Task: estimate the DFT-PBEsol result for ordered PbGe0.75Sn0.25 in No. 25 (remark: doubtful: it includes the strain energy of another functional's geometry).
Answer: formation energy 0.23 eV/atom

When unstrained Li2SO4 (P21/c) is measured, the volume is 11.70 Å³/atom (diffraction).
Q: What does DFT-PBE give for beta-lithium sulfate (-3% axial strain in the [010] direction)?
A: The V/N is 12.0 Å³/atom.

Q: What does DFT-PBE give for ordered W0.5Mo0.5 in No. 65 (-3% isotropic strain within the (100) plane)?
A: The near-Fermi-level density of states (DOS, window half-width ≈ 0.2 eV) is 0.542 states/eV per atom, the strain energy per atom is 52.41 meV atom⁻¹ and the mean in-plane stress σ_∥ (positive = tensile) is -17.69 GPa.

Task: estimate the DFT-PBEsol result for ordered ZnS0.5Se0.5 in No. 156 (remark: doubtful: it includes the strain energy of another functional's geometry).
Answer: formation energy -0.72 eV/atom

Q: What does DFT-r2SCAN give for Al3As2Sb in No. 156 (remark: without LO-TO splitting)?
A: The highest phonon wavenumber at q = 0 (without LO–TO splitting) is 374 1/cm.

Experimentally, unstrained SiC (4H, P63mc) has a band gap of 3.23 eV (300 K).
Q: What does GW (G0W0 from PBE) give for 4H-SiC in P63mc (+3.6% biaxial strain in the (0001) plane, other dimensions held)?
A: The theoretical VBM–CBM gap is 2.77 eV.

Q: What does DFT-r2SCAN give for CuAu-I ordered In0.5Ga0.5As (-1.5% isotropic strain within the (001) plane)?
A: The V/N is 25.1 Å³/atom.

Task: estimate the DFT-PBEsol result for PbZrO3 in Pnma.
Answer: formation energy -2.56 eV/atom